TaRu8 in I4/mmm, +1% uniaxial strain along [001] / PET-OMat-S (machine-learned potential) / V/N 14.3 A^3/atom
tetragonal CuPd2Ta in P4/mmm / EAM (force field) / V/N 15.3 A^3/atom
tetragonal Cu3AgMo2Ti2 in P4mm / SG4 / V/N 14.3 A^3/atom
LaTaO4 in Cmc21, +3% uniaxial strain along [100] / GGA-PBEsol / V/N 13.6 A^3/atom; vs measured: unstrained LaTaO4 (Cmc21): volume = 13.72 Å³/atom (diffraction)
TiCoGeSi in Pmn21 / LDA / V/N 13.0 A^3/atom
tetragonal CoWZrSi2 in I-4m2, (001) biaxial strain, ε = -1.5% / GGA-PBEsol / V/N 14.7 A^3/atom
Ni2S in Cmcm / vdW-DF2 / V/N 16.2 A^3/atom
hexagonal AuTi4C2As in P-6m2, +4.5% strain applied along the [11-20] axis / r²SCAN / V/N 13.8 A^3/atom